Crystal & Space group & System & Functional & Remark & Result & experiment \\
\hline
trigonal NbSiC$_2$ & P3m1, #156 & - & MACE-MPA-0 (machine-learned potential) & - & lowest optical-branch frequency at the BZ center (negative for an imaginary mode) 17.43 1/cm & - \\
orthorhombic ScPb$_2$TaO$_6$ & Pmm2, #25 & -2% isotropic strain within the (001) plane & GGA-PBEsol & - & E$_{strain}$ 10.87 meV/atom; mean in-plane normal stress in the tension-positive convention -6.304 GPa & - \\
In4TeSeS2 & P3m1 & -1.5% equibiaxial strain in (0001) & PBE+D3(BJ) & doubtful: the gap is so narrow that the bands may be crossed or inverted & calculated bandgap energy 0.14 eV & - \\
hexagonal CsSr$_2$AsI$_2$ & P$\bar{6}$m2, #187 & - & GGA-PBEsol & - & lowest optical-branch frequency at the BZ center (negative for an imaginary mode) 40.19 1/cm & - \\
Ga2In2AsSb3 & Pm & - & r²SCAN & - & mean distance between the indium site and the 4 closest atoms 2.751 Å & - \\
tetragonal BST50 & P4/mmm, #123 & ε_[001] = -1%, uniaxial & GGA-PBEsol & - & average electron effective mass 0.56 m_0 & - \\
orthorhombic SiGe & Pmma, #51 & +1% isotropic strain within the (001) plane & Tersoff (force field) & - & lowest optical-branch frequency at the BZ center (negative for an imaginary mode) 177.8 1/cm & - \\
rock-salt TiC & Fm-3m & at 7.5 GPa & AM05 & - & electronic DOS in a window of about ±0.2 eV centered on the Fermi energy 0.148 states/eV per atom; orientationally averaged unscreened plasma frequency 3.606 eV; product of resistivity and electron mean free path, averaged over directions 23.46 10⁻¹⁶ Ω m² & - \\
monoclinic GaAl$_3$P$_4$ & Cc, #9 & - & GGA-PBEsol & - & calculated bandgap energy 1.46 eV & - \\
Mn$_2$AsPO$_6$ & - & 2D slab & GGA-PBEsol & not the ground state; doubtful & electron affinity 3.67 eV & - \\
rock-salt CsH & Fm-3m & - & LDA & - & mean clamped-ion dielectric constant 3.394; long-wavelength refractive index n$_∞$ averaged over polarisation directions 1.842; double refraction (n$_e$ − n$_o$) 0.000 & refractive index 1.28 (at 589 nm) \\
orthorhombic hafnium silicate & Cmmm, #65 & - & r²SCAN & - & average volume per atom 10.1 Å³ per atom & HfSiO4 (I41/amd): volume 10.73 Å³/atom (diffraction) \\
monoclinic K$_6$V$_2$O$_7$ & P2$_1$/c, #14 & - & r²SCAN & - & magnetization M 0.00 μB per atom & - \\
rhombohedral Sn$_3$PtS$_8$ & R$\bar{3}$m, #166 & - & GGA-PBE & - & average electron effective mass 0.53 m_0 & - \\
SiO2 & P6222 & - & Vashishta (force field) & - & lowest optical-branch frequency at the BZ center (negative for an imaginary mode) -101.0 1/cm & - \\
tetragonal AgCuSn & I4/mmm, #139 & ε_[110] = -1%, uniaxial & r²SCAN & - & electronic DOS in a window of about ±0.2 eV centered on the Fermi energy 0.301 states/eV per atom; E$_{strain}$ 0.415 meV/atom; tension-positive uniaxial stress -0.746 GPa & - \\